Calculations on ordered GeS0.25Se1.75 (#5) (+1.5% (010) biaxial strain) with r2SCAN+D3(BJ) yield a calculated smallest direct gap of 2.293 eV.
Calculations on AlGaInAs3 (#44) with hybrid DFT (HSE06) yield a calculated smallest direct gap of 1.067 eV.
Experiment gives HfSrO3 (Pnma) a band gap of 6.1 eV (film, spectroscopic ellipsometry). With HSE03, we obtain for HfSrO3 (#74) a calculated smallest direct gap of 5.477 eV.
Calculations on Ga2CS (R3m) (+2% uniaxial strain along [0001], other dimensions held) with HSE06@PBE yield a calculated smallest direct gap of 1.959 eV.
When SnCs2Cl6 (Fm-3m) is measured, the optical gap is 4.39 eV (powder, UV-vis absorption edge). With HSE06@PBE, we obtain for vacancy-ordered double perovskite SnCs2Cl6 a calculated smallest direct gap of 4.040 eV.
Calculations on ordered Ge0.5Si0.5O2 (#5) (-0.5% strain applied along the [001] axis) with HSE06@PBE yield a calculated smallest direct gap of 6.063 eV.
With HSE03, we obtain for TiCe3O8 (#12) a calculated smallest direct gap of 3.156 eV.
Measurements on GaTe0.5Se0.5 (alloy, monoclinic, C2/m) find a band gap of 1.8 eV (nanostructure, photoluminescence). Calculations on ordered GaTe0.5Se0.5 (#187) (-2% strain applied along the [11-20] axis) with hybrid DFT (HSE06) yield a calculated smallest direct gap of 1.073 eV.
With HSE06@PBE, we obtain for ordered W0.5Mo0.5Te2 (#164) ([0001] axis strained by +2%, remaining dimensions unchanged) a calculated smallest direct gap of 1.468 eV.
In experiments on unstrained Si3N4 (P31c), the optical gap is 5.6 eV (powder, diffuse reflectance edge). With HSE06@PBE, we obtain for alpha-Si3N4 (+2.4% (11-20) biaxial strain) a calculated smallest direct gap of 6.048 eV.
With PBE0@PBE, we obtain for ZnBe3O4 (#38) a calculated smallest direct gap of 6.257 eV.
With rev-vdW-DF2, we obtain for MoSeTe (#187) (+1.5% (0001) biaxial strain) a calculated smallest direct gap of 0.918 eV.
Calculations on Al3GaP3As (#8) (under biaxial strain of +2% in the (001) plane, other dimensions fixed) with HSE06@PBE yield a calculated smallest direct gap of 2.416 eV.
Calculations on ordered InP0.8As0.2 (#44) (-1.5% strain applied along the [010] axis) with PBE+D4 yield a calculated smallest direct gap of 0.320 eV.
With hybrid DFT (HSE06), we obtain for AsNbO4 (#65) a calculated smallest direct gap of 1.337 eV.
With hybrid DFT (HSE06), we obtain for Al4P2AsSb (#8) a calculated smallest direct gap of 1.507 eV.